Calculated properties

ordered Hf0.75Ti0.25O2 in Cmmm, no. 65 by HSE -> calculated VBM–CBM gap 3.24 eV
ordered SnTe0.25S1.75 in P3m1, no. 156, (0001)-plane biaxial strain: +3% by evGW0@r2SCAN -> calculated VBM–CBM gap 1.74 eV
scheelite-type lutetium orthovanadate in I4_1/a, no. 88, (001)-plane biaxial strain: -0.8% by DD-RSH-CAM -> calculated VBM–CBM gap 5.57 eV [experimental value: unstrained LuVO4 (I41/amd): band gap = 3.87 eV (luminescence excitation spectra)]
L12-ordered Au3Cu, (110)-plane biaxial strain: -2% by LDA -> calculated VBM–CBM gap 0.00 eV [experimental value: unstrained Au3Cu (ordered L1_2, Pm-3m): band gap = 0 eV (metallic, no gap)]
InAgTeSe in P2/m by r²SCAN -> calculated VBM–CBM gap 0.00 eV
InGaAl4Sb2As4 in C2/m by mBEEF -> calculated VBM–CBM gap 0.00 eV
La6Bi3PS2 in C2/m, no. 12 by r2SCAN+SOC -> calculated VBM–CBM gap 0.00 eV
ReMn2Ga in Fm-3m by AM05 -> calculated VBM–CBM gap 0.00 eV
silicon tetrafluoride in C2/c, no. 15, +2% biaxial strain parallel to (001), zero out-of-plane strain by HSE06+D3 -> calculated VBM–CBM gap 10.25 eV
rhombohedral antimony, +3% [11-20]/[0001] shear strain by rev-vdW-DF2 -> calculated VBM–CBM gap 0.00 eV [experimental value: unstrained Sb (amorphous): band gap = 0.1 eV]
cobalt monoboride in P-6m2, no. 187 by SCAN -> calculated VBM–CBM gap 0.00 eV [experimental value: CoB (Pnma): band gap = 0 eV (a metal, no gap)]
NaCl-type yttrium monoselenide, P = 3 GPa by rSCAN -> calculated VBM–CBM gap 0.00 eV [experimental value: YSe (Fm-3m) at ambient pressure: band gap = 0 eV (a metal, no gap)]
CoRh in P4/nmm, no. 129 by PBEsol+DMFT -> calculated VBM–CBM gap 0.00 eV
MnFe2In in P4/mmm, no. 123 by HISS (remark: doubtful: it relaxed to a cell whose proportions differ from the given one's by over 8%) -> calculated VBM–CBM gap 0.00 eV
ZrSnPtS6 in P3m1, no. 156, (0001)-plane biaxial strain: +0.5% by MVS -> calculated VBM–CBM gap 1.17 eV
Y4IrS3 in Cmmm by GGA-PBEsol -> calculated VBM–CBM gap 0.00 eV
Bi2Sb2STe5 in P2/m, no. 10, +1.5% biaxial strain parallel to (001), zero out-of-plane strain by r2SCAN+D3(BJ) -> calculated VBM–CBM gap 0.37 eV
PbHgSe2 in I-42d, no. 122, in the unit cell of CdHgSe2 by HSE -> calculated VBM–CBM gap 1.52 eV
Zr6CBi in R-3, no. 148 by LDA -> calculated VBM–CBM gap 0.00 eV
Cu2HgSnS4 in I-42m, no. 121, -4.5% [100] uniaxial strain by AM05 -> calculated VBM–CBM gap 0.00 eV [experimental value: unstrained Cu2HgSnS4 (I-42m): band gap = 0.9 eV (powder, diffuse reflectance)]
magnesium indium oxide in Cmce, no. 64 by HSE -> calculated VBM–CBM gap 2.26 eV
MgSn3S2Se2 in R-3m, no. 166 by HSE -> calculated VBM–CBM gap 0.00 eV
PbHgS2 in P3m1, no. 156 by WC -> calculated VBM–CBM gap 0.69 eV
TbAgS2 in R-3m, no. 166 by r²SCAN -> calculated VBM–CBM gap 0.00 eV